HSE06 run on Mg4VN4 (P-1) finished: computed E_g^dir = 0.47 eV
r²SCAN run on Ba2InAlO5 (Imma) finished: volume per atom = 15 Å³ per atom [experimental value: Ba2InAlO5 (P63/mmc): volume 15.78 Å³/atom (diffraction)]
r²SCAN run on TiNbSi2As2 (P4mm) finished: DOS at E_F = 0.31 per eV per atom
r²SCAN run on Zr12InSn3 (P4/mmm) finished: nearest-neighbour Zr–Sn distance = 3.14 Å, nearest-neighbour Zr–Zr distance = 3.14 Å, nearest-neighbour Zr–In distance = 3.16 Å
r2SCAN+rVV10 run on BaHoAgSe3 (Cmcm) finished: silver electric field gradient (V_zz) = 2.21 ×10²¹ V/m², silver electric field gradient (EFG) asymmetry parameter = 0.97, barium electric field gradient (V_zz) = 0.32 ×10²¹ V/m², barium electric field gradient (EFG) asymmetry parameter = 0.57, magnitude of the Ba quadrupole coupling constant = 1.80 MHz, highest ν_NQR(Ba) = 0.946 MHz
r²SCAN run on Y2Cu3AgAl4 (P-4m2) finished: imaginary part of the dielectric constant due to interband transitions at 3 eV = 9.8, imaginary part of the dielectric constant due to interband transitions at 5 eV = 8.1
r2SCAN+rVV10 run on BaSrPd (C2/m) finished: imaginary part of the dielectric constant due to interband transitions at 0.5 eV = 44, imaginary part of the dielectric constant due to interband transitions at 0.75 eV = 27, imaginary part of the dielectric constant due to interband transitions at 1 eV = 20, imaginary part of the dielectric constant due to interband transitions at 1.25 eV = 16, imaginary part of the dielectric constant due to interband transitions at 1.5 eV = 15, imaginary part of the dielectric constant due to interband transitions at 2 eV = 8.0
r²SCAN run on AuSn (I4/mmm) finished: hyperbolic window width = 0.00 eV, average interband ε₂ between 800 and 2500 nm = 49
r²SCAN run on Ni2Ir (Cmcm), 193Ir Mössbauer resonance finished: Ir IS vs. Ir metal = 0.66 mm/s
r²SCAN run on Nb2Ru3Pt3 (Pmmm) finished: single-crystal elastic constant C44 = 211 GPa, single-crystal elastic constant C55 = 214 GPa, single-crystal elastic constant C66 = 204 GPa
r2SCAN with spin–orbit coupling run on CaSnIrO6 (P-31c) finished: anisotropy constant K = 12.1 MJ/m³, anisotropy energy E_ani = 9.1 meV per magnetic atom
r²SCAN run on Ca2RhAg (P4/mmm) finished: Rh 4d PDOS per atom integrated over occupied states = 9.0, centroid of the occupied Rh 4d PDOS (E_F = 0) = -1.69 eV, Ag 4d PDOS per atom integrated over occupied states = 9.9, centroid of the occupied Ag 4d PDOS (E_F = 0) = -5.08 eV
r2SCAN+U+rVV10 run on PbSnVCl6 (P-31c) finished: V 3d PDOS per atom integrated over occupied states = 3.6, barycentre of the filled part of the V 3d band referenced to the valence band edge E_v = -1.00 eV, Cl 3p PDOS per atom integrated over occupied states = 5.5, barycentre of the filled part of the Cl 3p band referenced to the valence band edge E_v = -3.60 eV
r2SCAN+rVV10 shifted to the HSE06 gap run on Ba2YAlS5 (Cmc21) finished: n (E ∥ a, λ = 589 nm) = 2.33, n (E ∥ b, λ = 589 nm) = 2.29, refractive index for 589 nm light polarised parallel to the c-axis = 2.29
HSE06 run on InNbF5 (Imma) finished: largest sphere-integrated Nb moment magnitude = 0.46 μB
r²SCAN run on CaSc4Ir5 (P4/mmm), 193Ir Mössbauer resonance finished: site-averaged isomer shift δ_IS (rel. to Ir metal) = 1.07 mm/s
r²SCAN run on YCu2Ge (Cmcm) finished: imaginary part of the dielectric constant due to interband transitions at 0.5 eV = 36, imaginary part of the dielectric constant due to interband transitions at 0.75 eV = 25, imaginary part of the dielectric constant due to interband transitions at 1 eV = 15, imaginary part of the dielectric constant due to interband transitions at 1.25 eV = 13, imaginary part of the dielectric constant due to interband transitions at 1.5 eV = 14, imaginary part of the dielectric constant due to interband transitions at 2 eV = 20
r²SCAN run on Li2WSiN4 (I-4) finished: convex hull distance ΔE_hull = 29 meV per atom, atomization energy per atom = 5.32 eV atom⁻¹, crystallographic density D_x = 5.14 g/cc, formation energy with SOC = -0.946 eV atom⁻¹
r²SCAN run on BaCuB2O5 (C2) finished: single-crystal elastic constant C11 = 131 GPa, single-crystal elastic constant C12 = 40.3 GPa, single-crystal elastic constant C13 = 53.4 GPa, single-crystal elastic constant C22 = 166 GPa, single-crystal elastic constant C23 = 35.7 GPa, single-crystal elastic constant C33 = 60.0 GPa
r²SCAN run on Ba4PtAg3 (Pmm2) finished: reflectance at 450 nm = 43 %, reflectance at 550 nm = 42 %, reflectance at 633 nm = 48 %, reflectance at 650 nm = 49 %
r²SCAN run on LaY2Pd2AgIn3 (Amm2) finished: average Bader volume per La atom = 22.1 Å^3, average Bader volume per Y atom = 16.6 Å^3, average Bader volume per Pd atom = 26.7 Å^3, average Bader volume per Ag atom = 22.8 Å^3, average Bader volume per In atom = 25.4 Å^3
r²SCAN run on hexagonal lithium zinc antimonide finished: elastic shear modulus = 31.5 GPa, Young's modulus = 78.5 GPa, Poisson's ratio ν = 0.25, crystallographic density D_x = 5.31 g/cc, bulk modulus = 51.2 GPa, A_U = 0.22 [experimental value: density 5.222 g/cm³ (GaGeLi type)]
r2SCAN+rVV10 run on germanium phosphide (GeP) (Cmc21) finished: conduction-band mass along the layers = 0.30 mₑ, n-type DOS effective mass = 0.54 mₑ, effective conduction band density of states (300 K) = 1e+19 cm⁻³, energy separation to the next conduction band = 0.33 eV, valence-band hole effective mass = 0.68 mₑ, hole eff. mass (in-plane) = 1.2 mₑ
HSE06 run on FrK2Br3 (P-3m1) finished: computed E_g^dir = 5.22 eV, computed electronic band gap E_g with SOC included = 5.04 eV, computed SOC-corrected minimum direct gap = 5.04 eV